According to MS2, MgSn2GeO4 in Cm (remark: doubtful: it includes the strain energy of another functional's geometry) has an energy of formation of -1.36 eV per atom.
According to rev-vdW-DF2, tetragonal CdSn$_{3}$Cu$_{2}$O$_{6}$ in P4mm, #99 has a net moment of 0.02 μB per atom.
According to PBEsol, tetragonal SrCaPbTiO$_{6}$ in I$\bar{4}$, #82 ((001) in-plane biaxial strain of -1.5%) has a lattice constant a of 5.506 Å, a lattice constant c of 8.253 Å, a density of 6.356 g/cm³, a mean distance to the nearest neighbour of 2.069 Å, a shortest distance from Ti to its first shell of neighbours of 1.931 Å and a longest distance from Ti to its first shell of neighbours of 1.967 Å.
At the rVV10 level, orthorhombic SnSi$_{2}$C$_{3}$ in Imm2, #44 (remark: doubtful: it includes the strain energy of another functional's geometry) shows an energy of formation of 0.14 eV per atom.
According to PBE+D3, calcite CaCO$_{3}$ in R$\bar{3}$c, #167 has a volume of 12.5 Å³ per atom. In experiments on it, the volume is 12.26 Å³/atom (diffraction).
According to SevenNet-0 (machine-learned potential), trigonal Co$_{3}$Cu$_{4}$Al in P3m1, #156 has a shear modulus (Hill average) of 41.27 GPa, a Young's modulus (Hill average) of 113.7 GPa, an elastic constant C11 of 220.7 GPa, an elastic constant C12 of 146.1 GPa, an elastic constant C13 of 99.84 GPa and an elastic constant C33 of 259.6 GPa.
According to PBEsol, triclinic Hf$_{2}$ZrSi$_{3}$N$_{8}$ in P1, #1 ((010) in-plane biaxial strain of -2%) has a mean electron mass of 1.13 electron masses.
At the PET-OMat-S (machine-learned potential) level, B2 TiRu shows a volume of 14.6 Å³ per atom. In experiments on it, the volume is 14.47 Å³/atom (diffraction).
According to WC, trigonal Zn$_{2}$HgSeTe$_{2}$ in P3m1, #156 has a lowest optical phonon at the zone centre (negative if imaginary) of 18.98 cm⁻¹.
According to PBEsol, rhombohedral SrSc$_{2}$TiO$_{6}$ in R32, #155 (remark: doubtful) has a hole mass (harmonic mean over directions) of 1.554 m_e.
At the PBEsol level, trigonal InAsO$_{4}$ in P3$_{1}$21, #152 ((0001) in-plane biaxial strain of +2.4%) shows a lattice constant a of 5.177 Å, a lattice constant c of 12.04 Å, a density of 4.524 g/cm³, a mean distance to the nearest neighbour of 1.773 Å, a shortest distance from O to its first shell of neighbours of 1.720 Å and a longest distance from O to its first shell of neighbours of 1.720 Å.
According to PBEsol, monoclinic Sn$_{2}$Ge$_{3}$SiN$_{8}$ in Cm, #8 ((001) in-plane biaxial strain of +1%) has a lowest optical phonon at the zone centre (negative if imaginary) of 122.3 cm⁻¹.